Simulation summary

| Crystal | Symmetry | Method | V/N [A^3/atom] | experiment |
|---|---|---|---|---|
| rubidium copper palladium sulfide (Rb₂CuPd₂S₄) | Pm, monoclinic | r2SCAN+rVV10 | 23.8 | - |
| N₃Si₂Y | Pnna, orthorhombic | r²SCAN | 12.8 | - |
| perovskite NdO₃Rh | Pnma, orthorhombic | r²SCAN | 12.2 | volume 12.01 Å³/atom (294 K, diffraction) |
| Ni2O(SO4) | I41/amd | r2SCAN+U | 10.9 | - |
| Br₆PoRu | R3̄, rhombohedral | r2SCAN+rVV10 | 27.6 | - |
| TiW2O6 | P21 | r2SCAN+U | 11.3 | - |
| SrBi2NiSe5 | Cmcm | r²SCAN | 26.3 | - |
| Mn-Pt-Ga compound MnPtGa | F4̄3m, cubic | r²SCAN | 17.7 | MnPtGa (P63/mmc): volume 15.08 Å³/atom (diffraction) |
| Re(NH₃)₂O(OH)₂·2H₂O | P1̄, triclinic | r2SCAN+rVV10 | 7.8 | - |
| hafnium iron phosphide (HfFe₄P₂) | P4₂/mnm, tetragonal | r²SCAN | 12.7 | - |
| sodium scandium titanium selenide (Na₃Sc₂TiSe₆) | P3̄m1, trigonal | r²SCAN | 22.4 | - |
| As₄CoFeRhSb | Cmc2₁, orthorhombic | r2SCAN+rVV10 | 17.0 | - |
| Co-Ir-Sn compound Co₂IrSn | R3̄m, rhombohedral | r²SCAN | 15.2 | - |
| Si2CO6 | I41/amd | r2SCAN+rVV10 | 13.4 | - |
| palladium fluoride (PdF₄) | Fdd2, orthorhombic | r²SCAN | 12.5 | volume 12.57 Å³/atom (diffraction) |
| BF₉Y₂ | P2₁/m, monoclinic | r2SCAN+rVV10 | 12.5 | - |
| lead titanium oxide (PbTiO₂) | Cmcm, orthorhombic | r2SCAN+U+rVV10 | 16.4 | - |
| La2Mg2Te5 | P-4m2 | r2SCAN+rVV10 | 34.7 | - |
| nickel vanadium chloride (NiV₂Cl₆) | R3̄, rhombohedral | r2SCAN+U | 22.3 | - |
| Fe3V2O8 | Cmc21 | HSE | 10.6 | - |
| zinc iron indium oxide (ZnFeInO₄) | P2/m, monoclinic | r2SCAN+U | 11.9 | - |
| K2NiP | P-6m2 | r²SCAN | 28.3 | - |
| AlCrGeSe₅ | P1̄, triclinic | r2SCAN+rVV10 | 23.6 | - |
| zirconium tungsten selenide (ZrWSe₄) | P312, trigonal | r2SCAN+rVV10 | 23.5 | - |